Simulation summary

Task: estimate the rVV10 result for trigonal HfWS2Te2 (P3m1).
Answer: mean atomic volume 24.3 Å³ per atom

Q: What does r2SCAN give for tetragonal Mg2ScSn (P4/mmm) (P = 6 GPa)?
A: The mean atomic volume is 19.9 Å³ per atom.

Task: estimate the r2SCAN result for rhombohedral ordered Zn0.75Cd0.25O2 (R-3).
Answer: mean atomic volume 10.3 Å³ per atom

Q: What does r2SCAN give for NaLiCuPS4 (I-4) (-1.6% biaxial strain in the (001) plane)?
A: The mean atomic volume is 19.5 Å³ per atom.

Q: What does PBEsol give for monoclinic Hf2ZrIr6Pt3 (C2/m) (biaxial ε∥ = -0.75%, (001) plane)?
A: The mean atomic volume is 15.1 Å³ per atom.

Task: estimate the HSE06 result for cubic Rb3TeF (Pm-3m).
Answer: mean atomic volume 34.3 Å³ per atom

Q: What does PBEsol give for orthorhombic ordered Mg0.75Cd0.25Se (Cmmm)?
A: The mean atomic volume is 20.8 Å³ per atom.

Task: estimate the HSE06+D3(BJ) result for monoclinic ordered Zr0.5Ti0.5VS4 (C2/m).
Answer: mean atomic volume 18.2 Å³ per atom

Q: What does rev-vdW-DF2 give for rhombohedral AuCuCl6 (R-3)?
A: The mean atomic volume is 21.9 Å³ per atom.

Task: estimate the MACE-MPA-0 (machine-learned potential) result for trigonal Mg3Cd3Se5Te (P3m1) (ε_[0001] = -1.6%, uniaxial).
Answer: mean atomic volume 29.5 Å³ per atom

Task: estimate the LAK result for tetragonal NaYO2 (I41/amd).
Answer: mean atomic volume 13.8 Å³ per atom
When NaYO2 (C2/c) is measured, the volume is 13.62 Å³/atom (diffraction).

Q: What does PBEsol give for PtCo2 (Cmcm)?
A: The mean atomic volume is 12.1 Å³ per atom.

Task: estimate the r2SCAN result for monoclinic Y2Ge2O7 (P21/m).
Answer: mean atomic volume 13.7 Å³ per atom
Measurements on Y2Ge2O7 (P43212) find a volume of 13.01 Å³/atom (295 K, diffraction).

Task: estimate the PBEsol result for KLiHgTe2 (I-4m2).
Answer: mean atomic volume 30.0 Å³ per atom

Task: estimate the HSE06 result for Mg2Zn2S3Se (P3m1) (+1% uniaxial strain along [11-20]).
Answer: mean atomic volume 22.2 Å³ per atom

Task: estimate the r2SCAN+D3(BJ) result for Mg2V2O7 (C2/m) (-1.5% biaxial strain in the (100) plane).
Answer: mean atomic volume 11.8 Å³ per atom
Measurements on unstrained Mg2V2O7 (P-1) find a volume of 12.13 Å³/atom (diffraction).

Q: What does r2SCAN+rVV10 give for Ti2Ir (I4/mmm)?
A: The mean atomic volume is 15.2 Å³ per atom.

Task: estimate the PBEsol result for TiMo2TaSi4 (Pmm2) (+1.5% uniaxial strain along [010]).
Answer: mean atomic volume 14.7 Å³ per atom

Q: What does PBEsol give for tetragonal V2NbNi (P4/mmm)?
A: The mean atomic volume is 13.6 Å³ per atom.

Task: estimate the r2SCAN+rVV10 result for ScInS2 (P63/mmc) (-4.5% biaxial strain in the (0001) plane).
Answer: mean atomic volume 20.7 Å³ per atom

Q: What does OFR2 give for orthorhombic TaPt2 (Cmcm) (ε_[100] = +0.75%, uniaxial)?
A: The mean atomic volume is 16.0 Å³ per atom.
Experiment gives unstrained TaPt2 (Cmcm) a volume of 15.90 Å³/atom (diffraction).

Q: What does PBEsol give for alpha-GeTe (R3m) (ε_[1-100] = -0.5%, uniaxial)?
A: The mean atomic volume is 26.1 Å³ per atom.
Experimentally, unstrained GeTe (Fm-3m) has a volume of 26.81 Å³/atom (diffraction).

Q: What does PBEsol give for trigonal Sc2GaAl3N6 (P3m1)?
A: The mean atomic volume is 9.4 Å³ per atom.

Q: What does LDA give for Heusler Co2FeSi (biaxial ε∥ = +2.25%, (001) plane)?
A: The mean atomic volume is 10.4 Å³ per atom.